DFT results

Crystal  Symmetry  System  Functional  Remark  Result  lab value
In2Al  I4/mcm  -  DFT-r2SCAN  -  formation energy 0.1 eV atom⁻¹  -
orthorhombic potassium yttrium lutetium fluoride (KYLuF7)  Amm2  -  SevenNet-0 (machine-learned potential)  doubtful: the cell and its end members may not have kept one structure  energy of mixing ΔE_mix (reference states: KY2F7 and KLu2F7, both in space group Cmmm) 2.833 meV per atom  -
cubic intermetallic CoPt7  Fm-3m  -  DFT-HSE06  doubtful  density of states N(E) averaged over approximately EF ± 0.2 eV 0.510 states/eV per atom; spin polarisation in the vicinity of the Fermi level -13.01 %; VRH shear modulus G 100.1 GPa; modulus of elasticity (Hill average) 265.6 GPa; elastic stiffness coefficient c11 349.4 GPa; elastic stiffness coefficient c12 208.4 GPa  -
Cs2K2ZnAs2  R-3m  -  SevenNet-0 (machine-learned potential)  -  min. optical phonon freq. at Γ (imag. as negative) 33.38 cm-1  -
cubic SrF2  -  -  PET-OMAD-S (machine-learned potential)  -  cell volume per atom 16 Å^3/atom  volume 16.26 Å³/atom (diffraction)
tetragonal Mg2SSe  P-4m2  -  GW (G₀W₀@PBE)  -  calculated lowest direct bandgap 4.309 eV  -
monoclinic LiTl4Br3I2  C2/m  -  DFT-r2SCAN  -  formation energy -1.1 eV atom⁻¹  -
orthorhombic GaAl4PAs4  Imm2  at p = 6 GPa  r2SCAN+D3(BJ)-ATM+SOC  -  calculated energy band gap 1.6 eV  -
MgTe2  Pnnm  -  DFT-PBEsol  -  calculated energy band gap 0.6 eV  -
trigonal AlBNP  P3m1  +0.75% (0001) biaxial strain  DFT-r2SCAN  -  strain-induced change in total energy 1.721 meV per atom; mean biaxial stress (tension positive) 3.346 GPa  -
ZnO  R3m  +1.5% uniaxial strain along [0001]  PET-OMat-S (machine-learned potential)  -  cell volume per atom 12 Å^3/atom  unstrained ZnO (P63mc): volume 11.90 Å³/atom (298 K, diffraction)
monoclinic scandium aluminum telluride (ScAlTe3)  P2_1/m  -  DFT-r2SCAN  -  mean Sc-site bond distance (CN = 6) 2.975 Å  -
MgIn2O4  Cmcm  -  DFT-r2SCAN  -  cell volume per atom 12 Å^3/atom  -
monoclinic Cu4Zn2SiGeS8  Pm  with the lattice vectors of Cu4Cd2SiGeS8  HISS  -  calculated lowest direct bandgap 2.522 eV  -
La3ZnGa2  P4/mmm  -  DFT-PBEsol  -  elastic stiffness coefficient c33 74.27 GPa; elastic stiffness coefficient c44 33.08 GPa; unscreened plasma energy averaged over polarisation directions 3.684 eV; free-carrier plasma energy in the ab plane 3.608 eV; ωp ∥ c 3.831 eV; direction-averaged resistivity scaling figure of merit (ρ0λ) 16.03 10⁻¹⁶ Ω m²  -
CsLiSnF6  P312  on the lattice of CsLiTiF6  DSH  -  calculated lowest direct bandgap 11.97 eV  -
trigonal lead mercury sulfide (PbHgS2)  P3m1  -  DFT-HSE06  -  calculated lowest direct bandgap 1.352 eV  -
Sr2Lu2Cu2Se3S3  Cm  +1.5% uniaxial strain along [010]  DFT-r2SCAN  -  maximum first-shell bond length around lutetium 3.352 Å; average lateral strain -0.360 %  -
cubic zinc palladium phosphide (ZnPdP)  F-43m  -  MACE-MPA-0 (machine-learned potential)  -  formation energy -0.2 eV atom⁻¹  -
tetragonal aluminum nitride (AlN)  P4_2/mnm  +2% (110) biaxial strain  DFT-PBEsol  -  strain-induced change in total energy 11.22 meV per atom; mean biaxial stress (tension positive) 8.156 GPa  -
wurtzite CdTe  P63mc  +1.5% shear strain between [11-20] and [1-100]  DFT-PBEsol  without LO-TO splitting  ω_max(Γ) 145 cm-1  unstrained CdTe (F-43m): highest zone-centre phonon 141 cm⁻¹ (Raman scattering)
trigonal Sr3S2Te  P-3m1  -  PBEsol+D3(BJ)  -  me* 0.37 mₑ  -
Rb4H2O2BrCl  Pm  -  DFT-PBEsol  -  min. optical phonon freq. at Γ (imag. as negative) 36.56 cm-1; mean clamped-ion dielectric constant 2.549; orientationally averaged refractive index in the long-wavelength limit 1.596  -
orthorhombic InAl3P2As2  Amm2  +1.2% [100] uniaxial strain  DFT-r2SCAN  -  cell length a 4.056 Å; unit-cell parameter b 8.043 Å; lattice parameter c 11.29 Å; crystal density 3.676 g/cm3; ⟨dNN⟩ 2.431 Å; shortest P–neighbor distance in the first coordination shell 2.398 Å  -
rhombohedral Ba4As2HBr  R-3m  +3% (0001) biaxial strain  r2SCAN+D4  -  min. optical phonon freq. at Γ (imag. as negative) 38.80 cm-1; mean clamped-ion dielectric constant 5.900; orientationally averaged refractive index in the long-wavelength limit 2.429  -
Sr3Bi2Se6  R-3m  -1.5% uniaxial strain along [1-100], other dimensions held  HISS  -  calculated energy band gap 1.5 eV  -
Be2PN3  Cmc21  +0.75% uniaxial strain along [001]  r2SCAN+D3(BJ)-ATM  -  cell volume per atom 8 Å^3/atom  -
orthorhombic intermetallic Sr2CoIrIn4  Amm2  -  DFT-r2SCAN  -  crystal density 7.701 g/cm3; ⟨dNN⟩ 2.799 Å; cell length a 7.818 Å; unit-cell parameter b 4.374 Å; lattice parameter c 11.17 Å; average distance between Ir and its 9 nearest neighbours 2.930 Å  -
ZrNiSi2  P4/nmm  -  DFT-HSE06  -  density of states N(E) averaged over approximately EF ± 0.2 eV 0.434 states/eV per atom; VRH shear modulus G 86.44 GPa; modulus of elasticity (Hill average) 216.0 GPa; elastic stiffness coefficient c11 249.3 GPa; elastic stiffness coefficient c12 88.91 GPa; elastic stiffness coefficient c13 106.4 GPa  -
orthorhombic magnesium mercury zinc telluride (MgHg2Zn2Te5)  Imm2  -  DFT-r2SCAN  -  me* 0.08 mₑ  -
MnP-type PtGe  Pnma  -3% biaxial strain in the (001) plane  DFT-r2SCAN  -  cell length a 5.603 Å; unit-cell parameter b 3.606 Å; lattice parameter c 6.334 Å; crystal density 13.89 g/cm3; ⟨dNN⟩ 2.468 Å; shortest Pt–neighbor distance in the first coordination shell 2.468 Å  PtGe (Pnma): a = 5.719, b = 3.697, c = 6.084 Å (diffraction, on the paper's own axes)
SrCaLa4In2N2  I4/mmm  +1.2% uniaxial strain along [110]  CHGNet 0.3.0 (machine-learned potential)  without LO-TO splitting  ω_max(Γ) 212 cm-1  -